{"compound": "AsClHg₃S₄", "space_group": "P6₃mc, No. 186", "method": "DFT-HSE06", "calculated bandgap [eV]": 2.21, "measured": "optical gap = 2.41 eV (taken as an indirect gap, at room temperature, from a Tauc plot of absorption, on a single crystal)"}
{"compound": "WTeO6", "space_group": "P21/c", "method": "DFT-HSE06", "calculated bandgap [eV]": 3.44}
{"compound": "AlAs₂CaGa", "space_group": "P6₃mc, No. 186", "method": "GW (G0W0 from r2SCAN)", "calculated bandgap [eV]": 1.04}
{"compound": "PSbThZn", "space_group": "P3m1, No. 156", "method": "DFT-HSE06", "calculated bandgap [eV]": 1.16}
{"compound": "lithium zinc iodide", "space_group": "Pmn2₁, No. 31", "method": "r2SCAN+rVV10", "calculated bandgap [eV]": 3.89}
{"compound": "BBaHO₂", "space_group": "P2₁/c, No. 14", "method": "DFT-HSE06", "calculated bandgap [eV]": 5.99}
{"compound": "Sr2NCl", "space_group": "R-3m", "method": "r2SCAN+rVV10", "calculated bandgap [eV]": 2.13}
{"compound": "BaCd₃Ge₂", "space_group": "P6/mmm, No. 191", "method": "DFT-r2SCAN", "calculated bandgap [eV]": 0.00}